LaCo3Si2 in Imma, No. 74
functional: r2SCAN
theoretical band gap: 0.00 eV

NaVTeO6 in Ima2, No. 46
functional: r2SCAN
magnetic moment: 0.00 μB per atom

RbNaIn2Te4 in I-4, No. 82
functional: HSE06
theoretical least direct gap: 1.61 eV

ScGeTe in P4/nmm, No. 129
functional: PBE
volume: 22.4 Å³ per atom

TlSrI3 in R3c, No. 161
functional: PBE
volume: 49.3 Å³ per atom

CrNbO4 in I41md, No. 109
functional: r2SCAN+rVV10
largest atomic moment: 2.36 μB
magnetisation: 0.00 T
lead of parallel spins over the best other order: -3 meV per magnetic atom

CsCu3S2 in P-3m1, No. 164
functional: r2SCAN
theoretical least direct gap: 1.93 eV

(H3O)CoCl3 in R3c, No. 161
functional: r2SCAN
density: 2.75 g/cm³
energy above competing phases: 39 meV/atom
cohesive energy: 3.23 eV/atom

ordered CoI0.75Br2.25 in C2, No. 5, non-spin-polarized
functional: r2SCAN+rVV10
volume: 25.6 Å³ per atom

Nd2FeOs3B4 in C2, No. 5
functional: PBE
volume: 14.7 Å³ per atom

La2O3 in R-3m, No. 166
functional: r2SCAN
magnetic moment: 0.00 μB per atom

NaPd2AlO6 in Cmcm, No. 63
functional: r2SCAN+rVV10
shear modulus: 38 GPa
Young's modulus: 98 GPa

K2IrCl6 in Fm-3m, No. 225
functional: PBE
largest atomic moment: 0.52 μB
magnetisation: 0.05 T
size of the spin polarisation at Fermi level: 98 %
lead of parallel spins over the best other order: 19 meV per magnetic atom
measured: ordered moment 0.8 μB (for Ir)

UIr2Si2 in I4/mmm, No. 139
functional: r2SCAN
density: 13.64 g/cm³
energy above competing phases: -99 meV/atom
cohesive energy: 6.79 eV/atom
states at Fermi level: 0.38 per eV per atom

NiCoO2 in Fd-3m
functional: PBE+U
remark: the magnetic order is undecided
largest atomic moment: 2.55 μB
magnetisation: 0.00 T
lead of parallel spins over the best other order: -83 meV per magnetic atom

Ca4MnO5 in P21/m, No. 11
functional: r2SCAN+U
density: 3.72 g/cm³
energy above competing phases: 16 meV/atom